| Crystal | Space group | Case | expt. | Theory | Remark | Result |
|---|---|---|---|---|---|---|
| HfNb | C2/m | - | - | PBEsol | - | DOS near EF (about ±0.2 eV) 1.305 states/eV per atom |
| In4Ga2PSb5 | P3m1 | - | - | HSE06 | - | computed bandgap energy 0.00 eV |
| In2FBr | P4/mmm | - | - | PET-MAD-S 1.6 (machine-learned potential) | without LO-TO splitting | highest-frequency Γ mode without LO–TO splitting 99 1/cm |
| In2Al5PAs6 | Cm | +5.4% shear strain between [100] and [010] | - | r²SCAN | - | directionally averaged hole effective mass (harmonic mean) 0.258 m0; strain energy 7.060 meV atom⁻¹; σ_shear 1.748 GPa |
| In3PAs2 | Pmm2 | +2% biaxial strain in the (001) plane | - | GFN1-xTB (tight binding) | - | average volume per atom 27.8 Å^3/atom |
| β-Si3N4 | - | - | electronic permittivity = 4 | PBEsol | - | lowest optical phonon frequency at Γ (imaginary shown as negative) 174.8 1/cm; average electronic part of the relative permittivity 4.269 |
| fcc Ag | - | - | C44 = 46 GPa (single crystal, 300 K) | revPBE+D3(BJ) | - | elastic stiffness coefficient c44 60.83 GPa |
| ZnS | P63/mmc | - | ZnS (β, F-43m): band gap = 3.66 eV | r²SCAN | - | computed minimum direct band gap 2.522 eV |
| SnCl4 | P2/c | +0.8% biaxial strain in the (001) plane | - | HSE06@PBE | - | computed bandgap energy 3.77 eV |
| RuIr2Co | C2/m | - | - | MACE-MPA-0 (machine-learned potential) | - | bulk elastic modulus 325 GPa |
| scheelite-type NaO4I | I41/a | - | a = 5.32, c = 11.93 Å (scheelite type), density = 4174 kg/m³ (tetragonal, 298 K) | PBE | - | lattice parameter a 5.433 Å; unit-cell parameter c 12.21 Å; crystal density 3.942 g/cm3; average distance from each atom to its closest neighbor 1.932 Å |
| Zn2GeSiN4 | Pc | - | - | PET-OMat-S (machine-learned potential) | - | average volume per atom 11.1 Å^3/atom |
| B11 TiCu | - | - | volume = 14.22 Å³/atom (diffraction) | PBEsol | - | average volume per atom 13.8 Å^3/atom |
| AgCl | P63mc | - | AgCl (Fm-3m): shear modulus = 7.1 GPa, Young's modulus = 20 GPa | PET-OMat-S (machine-learned potential) | - | Hill-averaged shear modulus GH 4.95 GPa; VRH Young's modulus 14.06 GPa; elastic stiffness coefficient c11 37.26 GPa; elastic stiffness coefficient c12 27.23 GPa; elastic stiffness coefficient c13 24.67 GPa; elastic stiffness coefficient c33 36.38 GPa |
| KLaZr2O6 | P4/mmm | - | - | HSE06@PBE | - | computed bandgap energy 4.90 eV |
| MoRe2O9 | P4/mmm | +2% biaxial strain in the (100) plane | - | PBE | doubtful | DOS near EF (about ±0.4 eV) 0.185 states/eV per atom |
| Tb8Fe5B12 | Immm | - | - | PBE | - | average volume per atom 13.8 Å^3/atom |
| CuInCl4 | R-3m | - | - | PET-OMat-S+D3(BJ) (machine-learned potential) | - | average volume per atom 22.8 Å^3/atom |
| B2PN | - | 2D sheet, -1.6% uniaxial strain along a shortest lattice vector | - | HSE06 | - | computed minimum direct band gap 2.538 eV |
| CuAu-ordered Ga2AsP | P-4m2 | +2% biaxial strain in the (001) plane | - | GFN1-xTB (tight binding) | - | strain energy 5.205 meV atom⁻¹; average in-plane stress (tensile positive) 1.768 GPa |
| Ga2AlPAs2 | I-4m2 | - | - | GFN1-xTB (tight binding) | - | lowest optical phonon frequency at Γ (imaginary shown as negative) 60.92 1/cm |
| cubic perovskite PbSnO3 | Pm-3m | at 9 GPa | PbSnO3 (phase not stated) at ambient pressure: density = 8.1 g/cm³ | PBE | - | lattice parameter a 4.042 Å; crystal density 9.400 g/cm3; average distance from each atom to its closest neighbor 2.189 Å; minimum distance from Sn to its nearest neighbors 2.021 Å; longest center-to-vertex distance in the Sn coordination polyhedron 2.021 Å; volume change -5.197 % |
| WMoSe4 | Pmmn | -0.5% biaxial strain in the (010) plane | - | PBE | - | directionally averaged hole effective mass (harmonic mean) 0.880 m0 |
| KCuO | I4/mmm | - | - | MACE-MPA-0+D3(BJ) (machine-learned potential) | - | enthalpy of formation -1.07 eV/atom |